First-principles data

MnB2O4 [#15], start: HSE06 by G0W0@HSE06 => band gap by G0W0 from HSE06 7.87 eV, least direct gap within one spin by G0W0 from HSE06 8.07 eV, splitting of the conduction edge between the spins by G0W0 from HSE06 0.00 eV, splitting of the valence edge between the spins by G0W0 from HSE06 0.00 eV
TlCu2O4 [#15], start: HSE06 by G0W0@HSE06 => band gap by G0W0 from HSE06 1.65 eV, least direct gap within one spin by G0W0 from HSE06 1.89 eV, splitting of the conduction edge between the spins by G0W0 from HSE06 0.00 eV, splitting of the valence edge between the spins by G0W0 from HSE06 0.00 eV
MnSiN2 [Pna21], start: HSE06 by G0W0@HSE06 => band gap by G0W0 from HSE06 4.28 eV, least direct gap within one spin by G0W0 from HSE06 4.90 eV, splitting of the conduction edge between the spins by G0W0 from HSE06 0.00 eV, splitting of the valence edge between the spins by G0W0 from HSE06 0.00 eV [experimental value: band gap = 3.5 eV (powder, diffuse reflectance)]
FeO [#15], start: HSE06 by G0W0@HSE06 => band gap by G0W0 from HSE06 2.40 eV, least direct gap within one spin by G0W0 from HSE06 2.40 eV, splitting of the conduction edge between the spins by G0W0 from HSE06 0.00 eV, splitting of the valence edge between the spins by G0W0 from HSE06 0.00 eV
NiMnS2 [#166], start: HSE06 by G0W0@HSE06 => band gap by G0W0 from HSE06 2.11 eV, least direct gap within one spin by G0W0 from HSE06 2.69 eV, splitting of the conduction edge between the spins by G0W0 from HSE06 0.82 eV, splitting of the valence edge between the spins by G0W0 from HSE06 0.25 eV
AgCoF3 [#148], start: HSE06 by G0W0@HSE06 => band gap by G0W0 from HSE06 4.38 eV, least direct gap within one spin by G0W0 from HSE06 4.61 eV, splitting of the conduction edge between the spins by G0W0 from HSE06 0.13 eV, splitting of the valence edge between the spins by G0W0 from HSE06 0.92 eV
ZnFeO2 [#43], start: HSE06 by G0W0@HSE06 => band gap by G0W0 from HSE06 1.27 eV, least direct gap within one spin by G0W0 from HSE06 1.48 eV, splitting of the conduction edge between the spins by G0W0 from HSE06 0.00 eV, splitting of the valence edge between the spins by G0W0 from HSE06 0.00 eV
CrNbO4 [#65], start: HSE06 by G0W0@HSE06 => band gap by G0W0 from HSE06 2.37 eV, least direct gap within one spin by G0W0 from HSE06 2.40 eV, splitting of the conduction edge between the spins by G0W0 from HSE06 0.00 eV, splitting of the valence edge between the spins by G0W0 from HSE06 0.00 eV [experimental value: CrNbO4 (alloy, P42/mnm): band gap = 2.39 eV (UV-vis diffuse reflectance)]
rutile NiF2 [#136], start: HSE06 by G0W0@HSE06 => band gap by G0W0 from HSE06 8.06 eV, least direct gap within one spin by G0W0 from HSE06 8.14 eV, splitting of the conduction edge between the spins by G0W0 from HSE06 0.00 eV, splitting of the valence edge between the spins by G0W0 from HSE06 0.00 eV [experimental value: band gap = 9.0 eV]
CdMnO2 [#122], start: HSE06 by G0W0@HSE06 => band gap by G0W0 from HSE06 1.59 eV, least direct gap within one spin by G0W0 from HSE06 1.64 eV, splitting of the conduction edge between the spins by G0W0 from HSE06 0.00 eV, splitting of the valence edge between the spins by G0W0 from HSE06 0.00 eV
AgMnF3 [Cmcm], start: HSE06 by G0W0@HSE06 => band gap by G0W0 from HSE06 4.52 eV, least direct gap within one spin by G0W0 from HSE06 4.56 eV, splitting of the conduction edge between the spins by G0W0 from HSE06 0.00 eV, splitting of the valence edge between the spins by G0W0 from HSE06 0.00 eV
MnO [#119], start: HSE06 by G0W0@HSE06 => band gap by G0W0 from HSE06 2.37 eV, least direct gap within one spin by G0W0 from HSE06 2.51 eV, splitting of the conduction edge between the spins by G0W0 from HSE06 0.00 eV, splitting of the valence edge between the spins by G0W0 from HSE06 0.00 eV [experimental value: MnO (Fm-3m): band gap = 3.6 eV]
La2CoMnO6 [R-3], start: HSE06 by G0W0@HSE06 => band gap by G0W0 from HSE06 2.63 eV, least direct gap within one spin by G0W0 from HSE06 3.34 eV, splitting of the conduction edge between the spins by G0W0 from HSE06 0.42 eV, splitting of the valence edge between the spins by G0W0 from HSE06 0.33 eV
ZnMnO2 [#122], start: HSE06 by G0W0@HSE06 => band gap by G0W0 from HSE06 2.96 eV, least direct gap within one spin by G0W0 from HSE06 2.98 eV, splitting of the conduction edge between the spins by G0W0 from HSE06 0.00 eV, splitting of the valence edge between the spins by G0W0 from HSE06 0.00 eV
MgFeO2 [I41/a], start: HSE06 by G0W0@HSE06 => band gap by G0W0 from HSE06 3.12 eV, least direct gap within one spin by G0W0 from HSE06 3.25 eV, splitting of the conduction edge between the spins by G0W0 from HSE06 0.00 eV, splitting of the valence edge between the spins by G0W0 from HSE06 1.70 eV
Cd3Mn2O5 [#12], start: HSE06 by G0W0@HSE06 => band gap by G0W0 from HSE06 1.45 eV, least direct gap within one spin by G0W0 from HSE06 1.63 eV, splitting of the conduction edge between the spins by G0W0 from HSE06 0.00 eV, splitting of the valence edge between the spins by G0W0 from HSE06 0.00 eV